Calculated properties

| compound | case | measured | method | volume [Å³ per atom] |
|---|---|---|---|---|
| 3R-tantalum disulfide | at 2 gigapascals | TaS2 (Fmm2) at ambient pressure: volume = 35.06 Å³/atom (diffraction) | rev-vdW-DF2 | 19 |